{"formula": "Ni3Si", "sg": "P63/mmc, No. 194", "xc": "AM05", "volume [Å³ per atom]": 10.3}
{"formula": "CuTa2Sb3", "sg": "P-4m2", "xc": "HSE06", "volume [Å³ per atom]": 19.5}
{"formula": "BaCdAsH", "sg": "P4/nmm", "xc": "PBEsol", "volume [Å³ per atom]": 22.0}
{"formula": "PtS", "sg": "P42/m, No. 84", "case": "uniaxially strained by -3% along [110]", "xc": "r²SCAN+rVV10", "volume [Å³ per atom]": 16.8, "expt.": "unstrained PtS (P42/mmc): volume = 18.36 Å³/atom (diffraction)"}
{"formula": "CuGaSeTe", "sg": "I212121, No. 24", "xc": "r2SCAN", "volume [Å³ per atom]": 24.5}
{"formula": "Ag4Al", "sg": "Immm", "case": "at 15 GPa", "xc": "PET-OMAD-S (machine-learned potential)", "volume [Å³ per atom]": 14.7}
{"formula": "AcKSe2", "sg": "R-3m, No. 166", "xc": "TM", "volume [Å³ per atom]": 33.6}
{"formula": "N", "sg": "P63/mmc, No. 194", "xc": "HSE06+D3", "remark": "doubtful: two programs disagree under rev-vdW-DF2", "volume [Å³ per atom]": 21.7}
{"formula": "Ga2PN", "sg": "P4/mmm, No. 123", "xc": "r²SCAN+rVV10", "volume [Å³ per atom]": 13.2}
{"formula": "Mn2FePb", "sg": "P4/mmm, No. 123", "xc": "LDA", "remark": "doubtful: it relaxed to a cell whose proportions differ from the given one's by over 8%", "volume [Å³ per atom]": 13.4}
{"formula": "BaO", "sg": "P63mc, No. 186", "xc": "LDA", "volume [Å³ per atom]": 22.7}
{"formula": "CaZr2Ir2", "sg": "I4/mmm, No. 139", "case": "-1.5% (001) biaxial strain", "xc": "mBEEF", "volume [Å³ per atom]": 21.7}
{"formula": "KYSe2", "sg": "P-3m1, No. 164", "xc": "r2SCAN", "volume [Å³ per atom]": 29.5}
{"formula": "Y2HfTi3Ir4", "sg": "C222", "case": "-0.8% uniaxial strain along [100]", "xc": "HSE06", "volume [Å³ per atom]": 19.7}
{"formula": "Zr2CO", "sg": "Pmma, No. 51", "xc": "rSCAN", "volume [Å³ per atom]": 12.5}
{"formula": "WRh7", "sg": "Fm-3m, No. 225", "xc": "PET-MAD-S 1.6 (machine-learned potential)", "volume [Å³ per atom]": 13.9}